Rb6InP3S14 (C2/c): calculated and measured properties

### Volume
| source | value | notes |
|---|---|---|
| r2SCAN+rVV10 | 27.61 Å³/atom | calculated |
| experiment | 28.03 Å³/atom | 293 K, diffraction |